Within CHGNet 0.3.0 (machine-learned potential), ReMoO₆ (P4/mmm, no. 123) is found to have a bulk modulus of 192 GPa.
Cs₂SnCl₃I₃ (R3m, no. 160) was studied in PBEsol, where its electron effective mass equals 0.28 mₑ.
potassium hexachloroniobate(V) (KNbCl₆) (F4̄3m, no. 216) was studied in revPBE (remark: doubtful), where its electron effective mass equals 1.60 mₑ.
Ga₂BP₃ (Imm2, no. 44) (+3% equibiaxial strain in (001), other strain components zero) was studied in PBEsol+D3(BJ), where its harmonic average of the effective mass of holes over crystal directions equals 0.228 mₑ.
Hf₃ZrS₆Se₂ (Pm, no. 6) ((001)-plane biaxial strain: +1.5%) was studied in LDA, where its mean atomic volume equals 22 Å3/atom.
CuIn₅S₄Se₄ (Cmm2, no. 35) (uniaxial ε_[010] = -4.5%, ε⊥ = 0) was studied in r²SCAN, where its strain energy equals 12.25 meV/atom and its uniaxial stress (+ tensile, − compressive) equals -3.328 GPa.
Within MACE-MPA-0 (machine-learned potential), face-centered cubic tin is found to have a mean atomic volume of 27 Å3/atom. In the lab, Sn (I41/amd) shows a volume of 27.05 Å³/atom (diffraction).
Within PBEsol, Pb₂GeGa₅ (P3m1, no. 156) (at the lattice parameters of Sn₂GeGa₅) (remark: doubtful) is found to have a N(E) within ~0.2 eV of EF of 0.377 states/eV per atom.
HfVAlC (P-3m1) (P-3m1 order with 25% unlike pairs) was studied in PBE, where its heat of formation equals -0.5 eV/atom.
Within MACE-MPA-0+D3(BJ) (machine-learned potential), AgAlPt₃O₈ (R3m, no. 160) is found to have a heat of formation of -0.9 eV/atom.
InAlAsSb (Pmm2, no. 25) (at the lattice parameters of InAlPSb) was studied in PBE, where its isotropic shear modulus μ (Hill approximation) equals 27.32 GPa and its VRH-averaged elastic modulus E equals 71.69 GPa.
Within PBE, Au₂In (Amm2, no. 38) ((001)-plane biaxial strain: +1.5%) is found to have a longest Au–neighbour distance in the first coordination sphere of 3.397 Å and an εzz (z normal to the (001) plane) of -2.907 %.
VFeO₃ (R32, no. 155) was studied in PBEsol, where its N(E) within ~0.2 eV of EF equals 0.893 states/eV per atom, its spin polarisation of the electronic states near the Fermi level equals 2.19 % and its maximum atom-resolved spin moment equals 3.387 μ_B.
Pb2NiWO6 (I4/m) was studied in r²SCAN, where its density ρ equals 9.967 g/cm³, its mean nearest-neighbour (NN) spacing equals 2.084 Å, its a equals 5.592 Å, its c equals 8.024 Å and its average distance from the Pb site to its 12 nearest neighbors equals 2.815 Å.
Within rVV10, Ba₂TiSnO₆ (P4/mmm, no. 123) is found to have a heat of formation of -2.9 eV/atom.
Li₄Hg₂SiGeO₈ (Pm, no. 6) was studied in r²SCAN, where its electron effective mass equals 0.36 mₑ.
Within PBE, Y₂Sc₃In₂N₇ (Imm2, no. 44) is found to have a heat of formation of -1.2 eV/atom.
Within SCAN, Pb₂SiC (Pmm2, no. 25) (-3.6% uniaxial deformation along [001]) is found to have a calculated energy gap of 0.0 eV.
Within MACE-MPA-0 (machine-learned potential), Hf₃VN₄ (Pm3̄m, no. 221) is found to have a lowest optical phonon frequency at Γ (imaginary shown as negative) of 95.17 cm⁻¹.
Ge₂Si (C2/m, no. 12) was studied in GFN1-xTB (tight binding), where its lowest optical phonon frequency at Γ (imaginary shown as negative) equals 70.81 cm⁻¹.
calcite-type scandium borate (R3̄c, no. 167) was studied in HSE06, where its calculated min. direct gap equals 6.222 eV.
Within PBEsol, lonsdaleite (C) (P63/mmc) (at 2 GPa) is found to have a dilatation ΔV/V of -0.439 %.
Within TPSS, HfP2S6 (Fdd2) (+0.5% biaxial strain in the (001) plane) is found to have a harmonic average of the effective mass of holes over crystal directions of 1.658 mₑ.
Within SCAN, NaCl-type potassium iodide is found to have a mean atomic volume of 44 Å3/atom. In the lab, it shows a volume of 44.09 Å³/atom (diffraction).
Pb₂TiSnO₆ (I4mm, no. 107) (at a pressure of 1.5 GPa) was studied in PBE, where its a equals 5.490 Å, its c equals 9.598 Å, its density ρ equals 7.772 g/cm³, its mean nearest-neighbour (NN) spacing equals 2.037 Å, its shortest O–neighbor distance in the first coordination shell equals 1.743 Å and its longest O–neighbour distance in the first coordination sphere equals 2.063 Å.
SnGeTe₂ (P4/mmm, no. 123) was studied in LDA, where its mean atomic volume equals 28 Å3/atom.
Cs2AgScCl6 (P4/mmm) was studied in PET-MAD-S 1.6 (machine-learned potential), where its lowest optical phonon frequency at Γ (imaginary shown as negative) equals 37.39 cm⁻¹.
LuYO₃ (P3m1, no. 156) (at the lattice parameters of LaYO₃) was studied in LDA, where its mean nearest-neighbour (NN) spacing equals 2.286 Å and its average distance from the Lu site to its 7 nearest neighbors equals 2.410 Å.
iron diantimonide (FeSb₂) (Pnnm, no. 58) was studied in LDA, where its magnetic moment equals 0.3 μB per atom.
Within PBEsol, monoclinic aluminium niobate is found to have a mean atomic volume of 12 Å3/atom.
Within PBE, Na4TeO5 (P-1) (at 4 GPa) is found to have a longest O–neighbour distance in the first coordination sphere of 2.100 Å and a dilatation ΔV/V of -5.979 %.
ZrNbCN (P4/mmm, no. 123) (-1% uniaxial deformation along [001]) was studied in CHGNet 0.3.0 (machine-learned potential), where its mean atomic volume equals 12 Å3/atom.